[mTASK] Ti3N4 (R-3m) (remark: doubtful: the gap is so narrow that the bands may be inverted): conduction-band effective mass = 0.29 m0
[DFT (PBEsol)] Co3V2O8 (P-1): average volume per atom = 11.6 Å3/atom; vs experimental value: Co3V2O8 (Cmce): volume 11.07 Å³/atom (diffraction)
[SOGGA] Cd₂MnO₃ (No. 186) (remark: not the ground state): heat of formation = -1.03 eV/atom
[DFT (r2SCAN)] Zn₅S₂Te₃ (No. 119): heat of formation = -0.69 eV/atom
[DFT (r2SCAN)] RbCdLaF₆ (No. 149): heat of formation = -3.36 eV/atom
[hybrid DFT (HSE06)] TaMo (Cmmm): electronic DOS in a window of about ±0.2 eV centered on the Fermi energy = 0.588 states/eV per atom, average Fermi velocity = 8.079 10⁵ m/s
[DFT (PBEsol)] In₂CF₂ (No. 164): average volume per atom = 13.1 Å3/atom
[SevenNet-0 (machine-learned potential)] ScRhNi₂ (No. 123): bulk modulus B = 171 GPa
[DFT-LDA] GaP₂ (No. 205), lattice fixed to that of SiP₂ (remark: doubtful): electronic DOS in a window of about ±0.4 eV centered on the Fermi energy = 0.419 states/eV per atom
[DFT (r2SCAN)] SnCd₃SSe₃ (No. 160), at 1.5 GPa: average volume per atom = 22.8 Å3/atom
[hybrid DFT (HSE06)] Ce2N2Se (P-3m1): a = 3.900 Å, c = 6.916 Å, crystallographic density Dx = 7.058 g/cm³, average nearest-neighbor distance ⟨dNN⟩ = 2.405 Å, shortest bond length from N to its first coordination sphere = 2.242 Å, maximum distance from N to its first-shell neighbors = 2.315 Å; vs experimental value: c = 7.048 Å (single crystal, single-crystal X-ray diffraction)
[SevenNet-l3i5 (machine-learned potential)] AuMnS₂ (No. 166): lowest optical-branch frequency at the BZ center (negative for an imaginary mode) = 85.04 cm-1
[DFT (r2SCAN)] SnGe2SiS8 (P-4): average volume per atom = 24.9 Å3/atom
[PET-OMat-S (machine-learned potential)] palladium silicide (Pd₂Si) (No. 129): shear modulus (VRH average) = 43.36 GPa, modulus of elasticity (Hill average) = 119.4 GPa, elastic modulus C11 = 187.5 GPa, elastic modulus C12 = 146.2 GPa, elastic modulus C13 = 127.1 GPa, elastic modulus C33 = 305.3 GPa
[HISS] In7P3As4 (R3m): theoretical minimum direct energy gap = 0.967 eV
[DFT (PBEsol)] NaNbS₂ (No. 187): theoretical minimum direct energy gap = 1.534 eV
[DFT (r2SCAN)] BaCdIn₃ (No. 119) (remark: without LO-TO splitting): highest phonon wavenumber at q = 0 (without LO–TO splitting) = 157 cm-1
[MS2] GaB₂N₂P (No. 119), at 9 GPa: average volume per atom = 9.4 Å3/atom
[rVV10] Zr₄Ta₄Ag₃Au (No. 107) (remark: doubtful: it includes the strain energy of another functional's geometry): heat of formation = -0.11 eV/atom
[HLE16] SiC₂N₄ (No. 224): theoretical minimum direct energy gap = 4.833 eV
[DFT-LDA] Mg4PdSn (I422): electronic DOS in a window of about ±0.2 eV centered on the Fermi energy = 0.437 states/eV per atom
[DFT (PBEsol)] Ga₂Al₃P₅ (No. 119), at 3 GPa: lowest optical-branch frequency at the BZ center (negative for an imaginary mode) = 85.96 cm-1
[DFT (r2SCAN)] CaCdSi₂N₄ (No. 82) (remark: without LO-TO splitting): highest phonon wavenumber at q = 0 (without LO–TO splitting) = 931 cm-1
[DFT (PBEsol)] Si5C (P3m1), +0.8% biaxial strain in the (0001) plane: lowest optical-branch frequency at the BZ center (negative for an imaginary mode) = 95.81 cm-1